In the lab, Al0.75Ga0.25N (alloy, wurtzite, P63mc) shows a band gap of 5.25 eV (film, 300 K, deep-UV photoluminescence). According to HSEsol, GaAl3N4 (P3m1) (at 5 GPa) has a calculated lowest direct bandgap of 4.862 eV.

In the lab, unstrained GeO2 (hexagonal, quartz type, P3121) shows a band gap of 6.6 eV. At the DD-RSH-CAM level, α-quartz GeO2 (P3121) (+1.5% biaxial strain in the (0001) plane) shows a calculated lowest direct bandgap of 8.047 eV.

At the HSE06 level, Cs2CaI4 (I4/mmm) (-0.8% biaxial strain in the (001) plane) shows a calculated lowest direct bandgap of 4.968 eV.

According to HSE06, Cu4Zn2SiGeS8 (Pm) (on the lattice of Cu4Cd2SiGeS8) has a calculated lowest direct bandgap of 1.871 eV.

According to mTASK, Sn2PtS3Se3 (P3m1) (+2.4% uniaxial strain along [0001]) has a calculated lowest direct bandgap of 1.966 eV.

According to HSE06, RbBaBi (P63/mmc) (on the lattice of RbBaSb) has a calculated lowest direct bandgap of 0.578 eV.

According to HSE06, Na3HF2 (Immm) (-0.8% uniaxial strain along [001]) has a calculated lowest direct bandgap of 6.927 eV.

According to HISS, Be2CuAlTe4 (I-42m) (at 4.5 GPa) has a calculated lowest direct bandgap of 2.603 eV.

According to r2SCAN+D4, MgCdZn2Se4 (P-42m) has a calculated lowest direct bandgap of 1.889 eV.

According to DD-PBE0, InGa2P3 (P3m1) (-1.6% biaxial strain in the (0001) plane) has a calculated lowest direct bandgap of 1.594 eV.

According to TASK, CsInC2S6 (R-3) has a calculated lowest direct bandgap of 1.756 eV.

At the r2SCAN0 level, InGaAl4N6 (P3m1) shows a calculated lowest direct bandgap of 3.533 eV.

According to r2SCAN+D3(BJ), CsMg4PAs2 (P4/mmm) has a calculated lowest direct bandgap of 1.672 eV.

According to PBEsol, MgCdZn4S6 (Pmm2) has a calculated lowest direct bandgap of 1.879 eV.

At the r²SCAN level, Zr3S3SeTe2 (Cm) shows a calculated lowest direct bandgap of 0.651 eV.

At the HSE06 level, Al3P2As (P63mc) (on the lattice of Ga3P2As) shows a calculated lowest direct bandgap of 2.896 eV.

According to LDA, Al6AsP3Sb2 (P1) has a calculated lowest direct bandgap of 0.763 eV.

At the rVV10 level, Ga2AlB2N5 (Imm2) (at 4 GPa) shows a calculated lowest direct bandgap of 3.005 eV.

According to HISS, Ba2CaMoO6 (C2/m) has a calculated lowest direct bandgap of 4.333 eV.

According to HSEsol, Hf3ZrS8 (C2/m) has a calculated lowest direct bandgap of 1.198 eV.

At the HSE06 level, CuSiAsSe (R3m) (on the lattice of CuSiAsS) (remark: doubtful) shows a calculated lowest direct bandgap of 0.611 eV.

According to B1WC, ZrSn2S4Se2 (P3m1) (at 1 GPa) has a calculated lowest direct bandgap of 2.044 eV.

According to r2SCANh, Au2TiF6 (P-31m) (on the lattice of Ag2TiF6) has a calculated lowest direct bandgap of 1.979 eV.

At the r2SCAN+SOC level, Ag2InGaF6 (C2/m) shows a calculated lowest direct bandgap of 0.828 eV.